{"compound": "Ca2Hg3Ge", "space_group": "R-3m, no. 166", "system": "ε_[11-20] = +2%, uniaxial", "method": "PET-OMat-S (machine-learned potential)", "energy relative to the unstrained cell [meV/atom]": 1.002, "uniaxial stress, positive in tension [GPa]": 0.621}
{"compound": "Hf2SeSF4", "space_group": "P4/mmm, no. 123", "method": "PBE", "volume [Å³ per atom]": 21.7}
{"compound": "ordered NaTa0.5Nb0.5O3", "space_group": "P4/mmm, no. 123", "system": "-3% biaxial strain parallel to (001), zero out-of-plane strain", "method": "PBE", "calculated band gap [eV]": 1.80}
{"compound": "InTe", "space_group": "P63/mmc", "method": "LDA", "volume [Å³ per atom]": 35.6, "expt.": "InTe (Fm-3m): volume 29.22 Å³/atom (diffraction)"}
{"compound": "Mg3Zn5O8", "space_group": "P3m1", "system": "P3m1 order with 38% unlike pairs", "method": "PBEsol", "calculated band gap [eV]": 1.38}
{"compound": "alpha-quartz silica", "space_group": "P3_221, no. 154", "method": "PBE", "lattice constant a [Å]": 5.023, "lattice constant c [Å]": 5.511, "density [g/cm³]": 2.486, "mean distance to the nearest neighbour [Å]": 1.625, "expt.": "a = 4.91, c = 5.4 Å (α-quartz), density 2.65 g/cm³ (β-quartz (low-temperature form, trigonal), 293 K)"}
{"compound": "RbFeF3", "space_group": "Pm-3m, no. 221", "method": "PBE", "remark": "not the ground state", "largest spin moment on one atom [μB]": 3.582, "expt.": "ordered moment 4.6 μB (for Fe)"}
{"compound": "Sc3GaAl4O12", "space_group": "R3, no. 146", "method": "PBEsol", "mean electron mass [electron masses]": 0.62}
{"compound": "B27 titanium monosilicide", "system": "at 10 GPa", "method": "SevenNet-0 (machine-learned potential)", "volume [Å³ per atom]": 14.0}
{"compound": "cubic cadmium selenide", "space_group": "F-43m, no. 216", "system": "ε_[001] = +1.5%, uniaxial", "method": "PBE", "lowest optical phonon at the zone centre (negative if imaginary) [cm⁻¹]": 154.7}
{"compound": "titanium dioxide (TiO2)", "space_group": "Fd-3m, no. 227", "method": "r2SCAN", "volume [Å³ per atom]": 24.3, "expt.": "TiO2 (P42/mnm): volume 10.41 Å³/atom (diffraction)"}
{"compound": "MnCdCl4", "system": "2D sheet, fixed MgCdCl4 cell", "method": "PBEsol", "electron affinity [eV]": 4.39}
{"compound": "SnNiPF", "space_group": "P4/mmm, no. 123", "system": "at 4 GPa", "method": "LDA", "density of states within about 0.2 eV of the Fermi level [states/eV per atom]": 1.028, "mean Fermi velocity [10⁵ m/s]": 2.283, "spin polarisation near the Fermi level [%]": -77.89, "largest spin moment on one atom [μB]": 0.657}
{"compound": "wurtzite gallium arsenide", "method": "bond-order (force field)", "volume [Å³ per atom]": 22.7, "expt.": "GaAs (F-43m): volume 22.59 Å³/atom (diffraction)"}
{"compound": "RuIrGe", "space_group": "P6_3/mmc, no. 194", "method": "PET-MAD-S 1.6 (machine-learned potential)", "volume [Å³ per atom]": 14.1}
{"compound": "Ba2ZrTiO6", "space_group": "P4mm", "system": "started as Cm", "method": "PBE", "remark": "doubtful: it includes the strain energy of another functional's geometry", "energy relative to the P4mm structure [meV/atom]": -0.03}